Calculated properties

Compound	Symmetry	lab value	Functional	B0 [GPa]
K2CdCl4	C2/m, #12	-	r2SCAN meta-GGA	21
InGa2Al3P6	R3, #146	-	DFT (PBEsol)	82
fcc palladium	-	bulk modulus 181 GPa	GFN1-xTB (tight binding)	150
Li2MoTe4	I-42m, #121	-	rev-vdW-DF2	13
NiAs-type ScTe	P63/mmc	-	PET-OMat-S (machine-learned potential)	65
Sc4GaC2Pb	P-6m2, #187	-	HSE06 hybrid DFT	96
Ta2Mo5	R-3m, #166	-	PET-OMat-S (machine-learned potential)	237
La4Zn3	R-3, #148	-	PET-OMAD-S (machine-learned potential)	48
Ag9NTe3	Pm-3m, #221	-	PET-MAD-S 1.6 (machine-learned potential)	62
ordered Hf0.5Zr0.5SnO4	Pm, #6	-	SevenNet-l3i5 (machine-learned potential)	129
Ca2TiS2Se2	I4/mmm, #139	-	PET-OMat-S (machine-learned potential)	60
RbMnSe2	C2/c, #15	-	SevenNet-0 (machine-learned potential)	10